Computed values

Task: estimate the r2SCAN+D3(BJ)-ATM result for neutral O in an interstitial position (O_{i}) in NaSeAsS (space group Cc, no. 9) (32-site supercell).
Answer: theoretical largest eigenvalue gap in the neighborhood of the Fermi level 1.121 eV and theoretical HOMO-LUMO gap 1.121 eV

Task: estimate the GW (G0W0 from r2SCAN) result for a neutral As monovacancy (V_{As}) (next to 4 Al) in ordered In0.25Al0.75P0.5As0.5 (space group Amm2, no. 38) (32-site supercell) (remark: doubtful).
Answer: theoretical largest eigenvalue gap in the neighborhood of the Fermi level 0.458 eV

Q: What does HISS give for the strontium lanthanum indium telluride Sr2LaInTe4 (space group P2/m, no. 10)?
A: The theoretical largest eigenvalue gap in the neighborhood of the Fermi level is 0.585 eV and the theoretical HOMO-LUMO gap is 0.585 eV.

Q: What does r2SCANh give for F substituting for O (site 4 of 4) in CaCuW2O8 (space group P-1) (1 in 32) (remark: doubtful)?
A: The theoretical largest eigenvalue gap in the neighborhood of the Fermi level is 1.784 eV.

Q: What does SCAN0 give for a substitutional S impurity at the O site (S_{O}) (4-fold site) in yttrium uranium oxide Y6UO12 (space group R-3, no. 148) (site fraction 1/24)?
A: The theoretical largest eigenvalue gap in the neighborhood of the Fermi level is 3.684 eV and the theoretical HOMO-LUMO gap is 3.684 eV.

Q: What does HSE06 give for a neutral Rb monovacancy (V_{Rb}) in Rb2ThCl2I4 (space group C2/m, no. 12) (36-site supercell)?
A: The theoretical largest eigenvalue gap in the neighborhood of the Fermi level is 4.132 eV and the theoretical HOMO-LUMO gap is 0.000 eV.

Task: estimate the MS-B86bl result for Cs2LiPO4 (space group Cmc21).
Answer: theoretical largest eigenvalue gap in the neighborhood of the Fermi level 5.412 eV and theoretical HOMO-LUMO gap 5.412 eV

Task: estimate the rVV10 result for Al substituting for Sn in PbSnS2 (space group R-3m) (1 in 7).
Answer: theoretical largest eigenvalue gap in the neighborhood of the Fermi level 0.316 eV and theoretical HOMO-LUMO gap 0.000 eV
Experimentally, undoped PbSnS2 (Pnma) has an optical gap of 1.05 eV.

Task: estimate the DD-r2SCANH result for CsLi2H3O3 (space group P21/m, no. 11).
Answer: theoretical largest eigenvalue gap in the neighborhood of the Fermi level 8.581 eV and theoretical HOMO-LUMO gap 8.581 eV

Task: estimate the r2SCAN result for LuTaO4 (space group P21/c).
Answer: theoretical largest eigenvalue gap in the neighborhood of the Fermi level 4.195 eV and theoretical HOMO-LUMO gap 4.195 eV

Q: What does TASK give for a neutral Se vacancy (site 4 of 4) in Sn3Ge5Se5Te3 (space group Cm) (32-atom cell)?
A: The theoretical largest eigenvalue gap in the neighborhood of the Fermi level is 0.825 eV and the theoretical HOMO-LUMO gap is 0.825 eV.

Q: What does RS-DDH give for a neutral Rb vacancy (next to 1 Au and 5 Br) in Rb4AuBr3 (space group Cmmm) (32-atom cell)?
A: The theoretical largest eigenvalue gap in the neighborhood of the Fermi level is 3.588 eV, the theoretical HOMO-LUMO gap is 1.080 eV, the total spin magnetic moment of the cell is 1 Bohr magnetons and the highest spin moment of any atom is 0.518 Bohr magnetons.

Q: What does HSE06 give for Br substituting for F in LaSF (space group P4/nmm) (12.5% Br)?
A: The theoretical largest eigenvalue gap in the neighborhood of the Fermi level is 2.018 eV and the theoretical HOMO-LUMO gap is 2.018 eV.
Experiment gives undoped LaSF (P4/nmm) a band gap of 2.8 eV (optical absorption edge).

Task: estimate the HSE06 result for Ge substituting for Si (site 1 of 2) in coesite (SiO2) (space group C2/c) (1 in 8).
Answer: theoretical largest eigenvalue gap in the neighborhood of the Fermi level 7.099 eV and theoretical HOMO-LUMO gap 7.099 eV
Measurements on undoped SiO2 (α-quartz, P3121) find a band gap of 8.9 eV.

Q: What does TPSSh give for a substitutional Ag impurity at the Sr site (Ag_{Sr}) in strontium tungsten oxide SrWO4 (space group C2/c, no. 15) (site fraction 1/4)?
A: The theoretical largest eigenvalue gap in the neighborhood of the Fermi level is 3.697 eV, the theoretical HOMO-LUMO gap is 1.026 eV, the total spin magnetic moment of the cell is 1 Bohr magnetons and the highest spin moment of any atom is 0.456 Bohr magnetons.

Task: estimate the HSE06 result for S substituting for O (site 2 of 2) in CuGaO2 (space group Pna21) (1 in 16).
Answer: theoretical largest eigenvalue gap in the neighborhood of the Fermi level 1.366 eV and theoretical HOMO-LUMO gap 1.366 eV
As measured, CuGaO2 (Pna21) has an optical gap of 1.47 eV (at an unstated temperature, by diffuse reflectance, on a powder).